CdTiN2 in I41/amd, lattice parameters set to CdHfN2 values by HSE06 hybrid DFT -> calculated band-gap energy 1.1 eV
Li2AlBSe4 in I-4 by PET-OMAD-S+D3(BJ) (machine-learned potential) -> frequency of the lowest Γ-point optical mode (negative values denote imaginary frequencies) 70.72 cm⁻¹
Mg2Ag3Cd3 in P-6m2 by PET-OMAD-S (machine-learned potential) -> V/N 18 Å^3/atom
Ca4HgSn2 in R-3m by r2SCAN meta-GGA -> V/N 31 Å^3/atom
RhSn2 in I4/mcm, +2% equibiaxial strain in (110), other strain components zero by BLYP -> density of states N(E) averaged over approximately EF ± 0.2 eV 0.440 states/eV per atom
GeTa2Se4 in C2/m by PET-OMat-S (machine-learned potential) -> isotropic shear modulus μ (Hill approximation) 38.74 GPa, VRH-averaged elastic modulus E 97.11 GPa, Poisson's ratio (Hill) 0.253, longitudinal wave speed cL in a polycrystal 3.794 km/s, speed of sound (shear waves, polycrystal) 2.180 km/s, elastic-constant Debye temperature TD 257.9 K
Ni3Si in Fm-3m by DFT (PBEsol) -> mass per unit volume 8.072 g/cm³, mean nearest-neighbor separation 2.389 Å, a 5.518 Å, average distance from the Ni site to its 8 nearest neighbors 2.389 Å [experiment: Ni3Si (cubic, Pm-3m): density 7.9 g/cm³]
Rb2Sc2Bi2S in I4/mmm by optPBE-vdW -> calculated band-gap energy 0.0 eV
HfSnPt2S8 in P2/m by r2SCAN+rVV10 -> V/N 21 Å^3/atom
Pd4Co4Si3Ge in I4mm by PET-OMat-S (machine-learned potential) (remark: without LO-TO splitting) -> maximum zone-center phonon frequency (no LO-TO splitting) 411 cm⁻¹
Cu6CoNi in P-6m2 by SCAN -> density of states N(E) averaged over approximately EF ± 0.2 eV 0.454 states/eV per atom, maximum local spin moment 1.961 Bohr magnetons
AgSc2CSn in P4/mmm by DFT (PBEsol) -> formation energy from the elements -0.4 eV per atom
LiAlSe2 in I-42d, uniaxially strained by -2.4% along [100], zero transverse strain by TASK -> electron effective mass 0.39 m0
GaAl7P2As6 in Pm, (100) biaxial strain, ε = -1% by GLLB-SC -> electron effective mass 0.33 m0
PdAg2CuIn2 in P3m1, on the lattice of NiAg2CuIn2 by SOGGA -> density of states N(E) averaged over approximately EF ± 0.2 eV 0.249 states/eV per atom
BaB6 in Pm-3m by DFT-LDA -> V/N 11 Å^3/atom [experiment: volume 11.11 Å³/atom (diffraction)]
Ta2Co3Cu in R-3m by LAK -> density of states N(E) averaged over approximately EF ± 0.2 eV 0.708 states/eV per atom
Cs2SnIClBr2 in Pm by HSE06 hybrid DFT -> V/N 49 Å^3/atom
Ni6Al5Si in Cmmm by DFT (PBEsol) -> bulk modulus B 178 GPa
Hf3PdNi2 in P4/mmm by RPA@r2SCAN -> formation energy from the elements -0.5 eV per atom
Pt2Pd3Si4 in P3m1, external pressure of 10 GPa by r2SCAN meta-GGA -> V/N 15 Å^3/atom
Nb2CrB6 in P6/mmm, lattice parameters set to V2CrB6 values by MS-PBEl -> net spin moment 0.2 μB/atom
InBr in Cmcm, (010) biaxial strain, ε = -1.5% by DFT (PBEsol) -> a 4.400 Å, cell parameter along the b axis 12.15 Å, cell parameter along the c axis 4.412 Å, mass per unit volume 5.484 g/cm³, mean nearest-neighbor separation 3.002 Å, shortest Br–neighbor distance in the first coordination shell 3.002 Å [experiment: InBr (Cmcm): a = 4.46, b = 12.39, c = 4.73 Å (diffraction, on the paper's own axes); unstrained InBr (orthorhombic, Cmcm): density 4.96 g/cm³ (298 K)]
CO2 in R-3c, at 4 GPa by PET-OMAD-S+D3(BJ) (machine-learned potential) -> V/N 11 Å^3/atom [experiment: CO2 (Pa-3) at ambient pressure: volume 14.82 Å³/atom (150 K, diffraction)]
Li2AgAuAs4 in P1, on the lattice of Li2AgAuP4 by HSE06 hybrid DFT -> calculated min. direct gap 0.761 eV
Mg2NiAg in Fm-3m by MACE-MPA-0 (machine-learned potential) -> V/N 16 Å^3/atom
LiGaO2 in P63/mmc by r2SCAN meta-GGA -> mass per unit volume 4.173 g/cm³, mean nearest-neighbor separation 1.826 Å, a 2.990 Å, cell parameter along the c axis 11.17 Å, average distance from the Li site to its 2 nearest neighbors 1.765 Å [experiment: LiGaO2 (phase not stated): density 4187 kg/m³, or 4.187 g/cm³ (single crystal, orthorhombic 2mm)]
HfCo2Al5 in I4/mmm by PET-OMat-S (machine-learned potential) -> frequency of the lowest Γ-point optical mode (negative values denote imaginary frequencies) 130.7 cm⁻¹
LuGeSi in Cmcm by HSE06 hybrid DFT -> bulk modulus B 84 GPa
Ag8CuSn3 in P3m1, external pressure of 2 GPa by HSE06+D3(BJ) -> V/N 18 Å^3/atom
C2N2O3 in Pnma by rVV10 -> directionally averaged hole effective mass (harmonic mean) 3.284 m0
Rb2CaMgAs2 in P-4m2 by PET-OMat-S+D3(BJ) (machine-learned potential) -> bulk modulus B 26 GPa